First-principles data

YSnTe₃ (space group C2/m, #12) by r2SCAN+rVV10 → nearest neighbours (Te–Te) 2.83 Å, nearest neighbours (Sn–Te) 2.85 Å, nearest neighbours (Y–Te) 3.07 Å
La4Zn3Sn (space group R-3m) by r2SCAN → volume 27.8 Å³/atom
BaF₂ (space group P6̄2m, #189) by r2SCAN → shear modulus 27.5 GPa, Young's modulus 72.7 GPa, Poisson ratio 0.32, density 5.46 g/cm³, hydrostatic bulk modulus 68.3 GPa, universal anisotropy index 0.02; vs measured: BaF2 (Fm-3m): shear modulus 25.5 GPa (298 K, Hill average of single-crystal elastic constants, ultrasonic), density 4.9 g/cm³ (single crystal, Ce-activated), bulk modulus 58.06 GPa (298 K, ultrasonic); BaF2 (cubic, Fm-3m): Poisson's ratio 0.31 (293 K, polycrystal average from single-crystal data); BaF2 (phase not stated): Young's modulus 68.3 GPa (195 K, Hill average of single-crystal elastic constants)
CoSbTe3 (space group Pnma) by r2SCAN+rVV10 → states at the Fermi level 0.033 per eV per atom
ZrRh₆Ge₃P (space group P6̄m2, #187) by r2SCAN → quadrupole coupling size (Ge) 44.1 MHz, highest NQR line (Ge) 7.10 MHz, field gradient Vzz (P) -0.11 ×10²¹ V/m², field gradient's asymmetry (P) 0.00
CsInThCl₆ (space group P3̄1c, #163) by HSE06 → calculated least direct gap 4.94 eV, calculated band gap with spin-orbit coupling 4.89 eV, calculated least direct gap with spin-orbit coupling 4.89 eV
KAgMnBr4 (space group P21/m) by r2SCAN+U+rVV10 → hole mass (along b) 0.65 m_e
TlNO₃-III (space group Pnma, #62) by HSE06 → calculated least direct gap 4.59 eV, calculated band gap with spin-orbit coupling 4.42 eV, calculated least direct gap with spin-orbit coupling 4.42 eV